Within DFT-PBE, AlB5N6 (P31m) is found to have a volume of 6.6 Å³/atom.

Within HSE06@PBE, Ga3Al3Sb4As2 (Pmm2) is found to have a calculated band gap of 0.72 eV.

Within HSE06@PBE, GeMg$_2$O$_6$Si (R3, #146) (-2% biaxial strain in the (0001) plane) is found to have a calculated band gap of 6.96 eV.

Al$_4$AsGa$_4$N$_7$ (Pm, #6) (-1.6% uniaxial strain along [100]) was studied in DFT-PBE, where its longest distance from N to its first shell of neighbours equals 2.030 Å and its mean transverse strain equals 0.416 %.

Au$_3$BiCu$_3$Sn$_5$ (P3m1, #156) was studied in DFT (LDA), where its density of states within about 0.4 eV of the Fermi level equals 0.366 states/eV per atom.

Within DFT-HSE06, MgO$_4$SnZn$_2$ (P3m1, #156) is found to have a calculated smallest direct gap of 1.247 eV.

Within DFT-PBEsol, N$_2$VW (Pmm2, #25) is found to have a lattice constant a of 2.745 Å, a lattice constant b of 2.801 Å, a lattice constant c of 4.824 Å, a density of 11.76 g/cm³, a mean distance to the nearest neighbour of 2.106 Å and a shortest distance from V to its first shell of neighbours of 2.101 Å.

Within RPBE, Hf$_2$N$_2$Ti (R3m, #160) (remark: doubtful: it includes the strain energy of another functional's geometry) is found to have an energy of formation of -1.31 eV/atom.

tetragonal PbTiO3 (P4mm) was studied in DFT-PBEsol, where its mean electronic relative permittivity equals 6.233, its long-wavelength refractive index (mean over directions) equals 2.497 and its birefringence (extraordinary less ordinary index) equals -0.062. Measurements on it find an electronic permittivity of 6.25 and a refractive index of 2.6977 (at 589 nm).

Within MACE-MPA-0 (machine-learned potential), Hf$_2$NbO$_8$Zr (Pmm2, #25) (remark: without LO-TO splitting) is found to have a top optical phonon of 672 cm-1.

spinel Fe$_2$NiS$_4$ was studied in DFT-PBEsol, where its density of states within about 0.4 eV of the Fermi level equals 0.884 states/eV per atom, its spin polarisation near the Fermi level equals -42.22 % and its largest spin moment on one atom equals 0.914 μB.

RbSbF$_6$ (rubidium hexafluoroantimonate) (R-3, #148) was studied in DFT-PBEsol, where its calculated smallest direct gap equals 5.101 eV.

tetragonal perovskite potassium niobate was studied in GW (G0W0 from PBE), where its calculated band gap equals 2.74 eV.

N$_2$NbTa (P-3m1, #164) was studied in DFT-PBEsol, where its lattice constant a equals 2.944 Å, its lattice constant c equals 11.29 Å, its density equals 11.83 g/cm³ and its mean distance to the nearest neighbour equals 2.194 Å.

Within DFT-PBEsol, A15 GaMo$_3$ (-1.2% biaxial strain in the (110) plane) is found to have a volume of 14.6 Å³/atom. Experimentally, unstrained GaMo3 (Pm-3n) has a volume of 15.05 Å³/atom (35 K, diffraction).

AuLi$_2$Ti (P4/mmm, #123) was studied in DFT-PBE (remark: doubtful: it includes the strain energy of another functional's geometry), where its energy of formation equals -0.03 eV/atom.

Within optB86b-vdW, alpha-PbO2-type titanium dioxide is found to have a calculated smallest direct gap of 2.675 eV. When TiO2 (anatase, I41/amd) is measured, the smallest direct gap is 3.5 eV.

Within PBE+D3, Se (Pbam) (remark: doubtful) is found to have a mean Fermi velocity of 10.09 10⁵ m/s.

KO$_6$Tl$_6$V (R-3m, #166) was studied in PBE+U, where its largest spin moment on one atom equals 0.000 μB.

Within DFT-PBEsol, Cs$_2$Te$_3$ (Cmc2$_1$, #36) is found to have a volume of 42.6 Å³/atom.

NbW2Mo3 (Cmm2) (-1.5% biaxial strain in the (010) plane) was studied in revPBE, where its density of states within about 0.2 eV of the Fermi level equals 0.489 states/eV per atom.

As$_4$CZr$_4$ (I4/mmm, #139) (+1.5% biaxial strain in the (001) plane) was studied in PET-MAD-S 1.6 (machine-learned potential), where its energy relative to the unstrained cell equals 5.337 meV/atom and its mean in-plane stress, positive in tension equals 2.197 GPa.

pyrite-type CdSe$_2$ was studied in DFT-PBE, where its volume equals 25.6 Å³/atom.

Within SCAN, Pt$_6$Si$_6$Zr (P6/mmm, #191) (at 10 GPa) (remark: doubtful) is found to have a density of states within about 0.4 eV of the Fermi level of 0.415 states/eV per atom.